Simulation summary

## Li5Fe5Cr2O12 (C2)
r2SCAN+U, with HSE06's ε∞ results
highest vibration at Γ, with the longitudinal shift: 688 cm⁻¹

## cerussite (PbCO3) (Pnma)
derived from HSE06, and from the Bethe-Salpeter equation (on r2SCAN's bands, from G0W0's gap), with any spin-orbit correction results
photon energy of the first bright exciton, with its try's spin-orbit shift: 5.09 eV

## Al5As3Se3 (Pmm2)
a thermal average over PBEsol's bands (fitted to HSE06's, with spin-orbit coupling) results
holes' conductivity mass on HSE06's bands: 1.092 mₑ

## Ti2V2C3 (C2/m)
r2SCAN results
density: 5.14 g/cm³
energy above competing phases: -8 meV/atom
cohesive energy: 6.74 eV/atom
states at Fermi level: 0.38 per eV per atom

## spinel ZnSc2O4, (310) surface plane
r2SCAN results
surface energy: 1.5 J/m²

## BaSn3S4 (Pm)
r2SCAN+rVV10 results
density: 4.89 g/cm³
energy above competing phases: 43 meV/atom
cohesive energy: 4.08 eV/atom

## ordered Mg0.5Zn0.5S (Pmn2_1)
r2SCAN+rVV10 results
density: 3.06 g/cm³
energy above competing phases: 42 meV/atom
cohesive energy: 3.71 eV/atom

## HgCd4S5 (I-4)
HSE06 results
calculated least direct gap: 1.73 eV

## barium monosilicide (BaSi) (Cmcm)
optB86b-vdW results
formation energy: -0.5 eV per atom
experiment: formation enthalpy = -100.2 kJ/mol (powder, Knudsen effusion vapour pressures)

## LiMn3O6 (Cm)
r2SCAN results
calculated band gap: 0.9 eV

## NiMnP2O7 (C2)
Boltzmann equation in r2SCAN+U results
remark: without scattering by spins
ratio of the best direction's lattice thermal conductivity to the worst's at 300 K by the Boltzmann equation in r2SCAN+U: 1.29
lattice thermal conductivity in its worst direction at 300 K by the Boltzmann equation in r2SCAN+U: 1.96 W/(m K)
mean lattice thermal conductivity in r2SCAN+U at 300 K: 2.15 W/(m K)

## HfGe2O6 (C2/c)
HSE06 results
static dielectric constant: 8